Simulation summary

crystal & symmetry & functional & remark & result & lab value \\
\hline
SnCo2Pr2C & Immm & r2SCAN & 4f moments left out & maximum atomic magnetic moment μ_max 0.88 μB; saturation magnetization 0.00 T; Fermi-level spin polarization magnitude 0.00 %; lowest energy among non-FM spin configurations, referenced to FM -22 meV per magnetic atom & - \\
CrSr3Se5 & P63/mcm & r2SCAN & - & maximum atomic magnetic moment μ_max 2.88 μB; saturation magnetization 0.00 T; Fermi-level spin polarization magnitude 0.00 %; lowest energy among non-FM spin configurations, referenced to FM -21 meV per magnetic atom & - \\
WMnYKO6 & P21 & r2SCAN & - & maximum atomic magnetic moment μ_max 4.05 μB; saturation magnetization 0.00 T; lowest energy among non-FM spin configurations, referenced to FM -9 meV per magnetic atom & - \\
B2 IrY & Pm-3m & r2SCAN & the magnetic order is undecided & maximum atomic magnetic moment μ_max 0.22 μB; saturation magnetization 0.00 T; Fermi-level spin polarization magnitude 0.00 %; lowest energy among non-FM spin configurations, referenced to FM -3 meV per magnetic atom & - \\
W2FeYO8 & P-1 & r2SCAN+U & the magnetic order is undecided & maximum atomic magnetic moment μ_max 3.40 μB; saturation magnetization 0.25 T; lowest energy among non-FM spin configurations, referenced to FM -1 meV per magnetic atom & - \\
TiFe5 & Cmmm & r2SCAN & - & maximum atomic magnetic moment μ_max 2.63 μB; saturation magnetization 1.67 T; Fermi-level spin polarization magnitude 46 % & - \\
RuCr4V5 & P4/mmm & r2SCAN & the magnetic order is undecided & maximum atomic magnetic moment μ_max 1.67 μB; saturation magnetization 0.18 T; Fermi-level spin polarization magnitude 63 % & - \\
Mn3Ca2O8 & C2/m & HSE06 & - & maximum atomic magnetic moment μ_max 2.61 μB; saturation magnetization 0.00 T; lowest energy among non-FM spin configurations, referenced to FM -8 meV per magnetic atom & ordered moment 2.5 μB (for Mn, give or take 0.2, the larger of two Mn sites' moments, at 4 K, by neutron diffraction, on a powder) \\
Ga5MnV & P4/mbm & r2SCAN & - & maximum atomic magnetic moment μ_max 3.46 μB; saturation magnetization 0.00 T; Fermi-level spin polarization magnitude 0.00 % & - \\
MgTi4Co5 & R-3m & PBEsol & - & maximum atomic magnetic moment μ_max 0.77 μB; saturation magnetization 0.24 T; Fermi-level spin polarization magnitude 32 %; lowest energy among non-FM spin configurations, referenced to FM 5 meV per magnetic atom & - \\
tetragonal perovskite CrKF3 & - & r2SCAN+U & - & maximum atomic magnetic moment μ_max 3.10 μB; saturation magnetization 0.00 T; lowest energy among non-FM spin configurations, referenced to FM -4 meV per magnetic atom & CrKF3 (C2/m): ordered moment 3.34 μB (for Cr, at 10 K, by neutron diffraction, on a polycrystal) \\
Ir6La4O19 & I23 & r2SCAN & - & maximum atomic magnetic moment μ_max 0.63 μB; saturation magnetization 0.06 T; lowest energy among non-FM spin configurations, referenced to FM -8 meV per magnetic atom & - \\
NiF3 & R-3 & r2SCAN+U & - & maximum atomic magnetic moment μ_max 1.68 μB; saturation magnetization 0.27 T; lowest energy among non-FM spin configurations, referenced to FM 10 meV per magnetic atom & - \\
LiMnC2O6 & P-1 & HSE06 & - & maximum atomic magnetic moment μ_max 3.38 μB; saturation magnetization 0.00 T; lowest energy among non-FM spin configurations, referenced to FM -6 meV per magnetic atom & - \\
Al2CoMn & I4/mmm & r2SCAN & the magnetic order is undecided & maximum atomic magnetic moment μ_max 3.12 μB; saturation magnetization 0.00 T; Fermi-level spin polarization magnitude 0.00 %; lowest energy among non-FM spin configurations, referenced to FM -46 meV per magnetic atom & - \\
marokite (Mn2CaO4) & - & r2SCAN+U & - & maximum atomic magnetic moment μ_max 3.30 μB; saturation magnetization 0.00 T; lowest energy among non-FM spin configurations, referenced to FM -33 meV per magnetic atom & ordered moment 3.6 μB (orthorhombic, for Mn, 4.2 K) \\